Ti₂Pb [Cmcm] / optB86b-vdW / density of electronic states g(E) within roughly 0.2 eV on either side of the Fermi level: 1.250 states/eV per atom
LaAlGa2 [P-3m1] / PET-MAD-S 1.6 (machine-learned potential) / average volume per atom: 23.0 Å^3/atom
InGa3AsBi3 [Amm2], +1% biaxial strain in the (001) plane, other dimensions held / LDA / energy relative to the unstrained structure: 1.820 meV atom⁻¹ / average in-plane stress (tensile positive): 1.053 GPa
MgCdZn2Te4 [Cm] / optPBE-vdW / mh* (harmonic average over directions): 0.221 m0
BaPtZn2Ge [I4mm] / r²SCAN / bulk resistivity × MFP, c direction: 18.49 10⁻¹⁶ Ω m²
Hf₃Si [Pm-3m], at the lattice parameters of Ti₃Si / LDA / density of electronic states g(E) within roughly 0.2 eV on either side of the Fermi level: 0.812 states/eV per atom / Fermi-surface average of vF: 4.744 10⁵ m/s
monoclinic ZrO2 [P21/c], at 15 GPa / GGA-PBEsol / calculated E_gap: 4.24 eV; vs experiment: ZrO2 (P21/c) at ambient pressure: band gap 5.5 eV
CaPdCuP2 [I-4m2] / WC / average volume per atom: 15.9 Å^3/atom
CoNi₂Ga₃ [P4/mmm] / SevenNet-0 (machine-learned potential) / average volume per atom: 12.2 Å^3/atom
MgAuCu₂ [I-4m2] / GGA-PBEsol / electrical resistivity at 300 K: 4.0 μΩ-cm
Hg₂Zn₂Se₃S [C2] / PET-OMAD-S (machine-learned potential) / bulk modulus B: 58 GPa
Mg2ScPd3 [P4/mmm] / r²SCAN (remark: without LO-TO splitting) / top zone-centre optical mode: 301 cm^-1